DFT results

HfWIr2O8 (Pmmm) by r2SCAN+rVV10 (remark: doubtful: it includes the strain energy of another functional's geometry) => ΔH_f -1.94 eV per atom
Cd₂SnO₄, (010) slab, about 10 Å thick, with germanium in place of the outermost cadmium by PBE => EA 4.43 eV
rhombohedral Sb₂Se₃ (No. 166), two-dimensional (2D) nanosheet, 1-layer by HSE06+D3(BJ) => EA 4.71 eV; vs observed: Sb2Se3 (Pnma): electron affinity = 4.15 eV
Pb₂ZrTiO₆ (010) surface (No. 38), 4.0 Å thick by MACE-MPA-0 (machine-learned potential) => surface energy σ 0.84 J/m²
Pt₂Ni₂GeSi (112̄0) surface (No. 156), 5.9 Å thick by PBEsol => WF 4.93 eV
Co₃Ag₃Cu₃In₂Pd (No. 156) by PBE => magnetic moment per atom 0.40 μB per atom
GeCrTe3, sheet by PBEsol => ΔH_f -0.08 eV per atom
gamma-GaSe by rev-vdW-DF2 => calculated bandgap 0.63 eV; vs observed: band gap = 2.01 eV (295 K, photoluminescence peak)
Pd (Fm-3m), (111) surface, 13.4 Å film by PBE => WF 5.27 eV; vs observed: work function = 5.67 eV ((111) face, from a review of measurements)
HfSi₂N₄ (No. 6) by PW91 => calculated bandgap 2.40 eV
Si₃CGe₂ (No. 8), neutral carbon antisite on the germanium site (C_Ge), 30 atoms per supercell by PBE => density of states within about 0.4 eV of the Fermi energy 0.079 states/eV per atom
MnNiSe2 (R3m), sheet, 1 layer by rev-vdW-DF2 => magnetic moment per atom 0.80 μB per atom
CsKCl2 (Cmcm) by LDA (remark: doubtful) => reciprocal of the direction-averaged inverse hole effective mass 2.547 m_e
Hf3ZrN4 (P4/mmm), C substituting for N (next to 2 Hf and 4 Zr), 1 in 16 by TPSS (remark: doubtful: it includes the strain energy of another functional's geometry) => substitution energy E_sub 1.24 eV
TiNbGe₄ (110) surface (No. 22), 4.3 Å thick by PBEsol => WF 4.42 eV
Sn₂Si₃C₂Ge₃ (No. 8), indium atom occupying a tin lattice site (In_Sn) (3-fold site), 1 in every 6 substituted by r2SCAN+SOC => density of states within about 0.4 eV of the Fermi energy 0.116 states/eV per atom
Sc₂TaNbO₈ (No. 1) by r²SCAN (remark: doubtful: it includes the strain energy of another functional's geometry) => ΔH_f -3.40 eV per atom
HgGaAlTe₄ (No. 5) by PBEsol => conduction-band effective mass 0.12 m_e
InGa₂As₃ (No. 36) by PBEsol => cell volume per atom 24.4 Å3/atom
TiCoGe (P-62m) by LDA => calculated bandgap 0.00 eV
chalcopyrite ZnGeP₂ (110) surface (No. 122), 5.8 Å thick by SevenNet-0 (machine-learned potential) => surface energy σ 0.61 J/m²
SnGe (P3m1), P substituting for Ge (site 1 of 3), 1 in 12 by PBE (remark: doubtful: it includes the strain energy of another functional's geometry) => substitution energy E_sub 0.21 eV
GaAlAs₂ (No. 156) by MACE-MPA-0+D3(BJ) (machine-learned potential) => cell volume per atom 22.9 Å3/atom
Ag₂Cu₃Se₄ (No. 215), calcium atom occupying a silver lattice site (Ca_Ag) (site 1 of 2), 1 in every 8 substituted by PBEsol => density of states within about 0.4 eV of the Fermi energy 0.638 states/eV per atom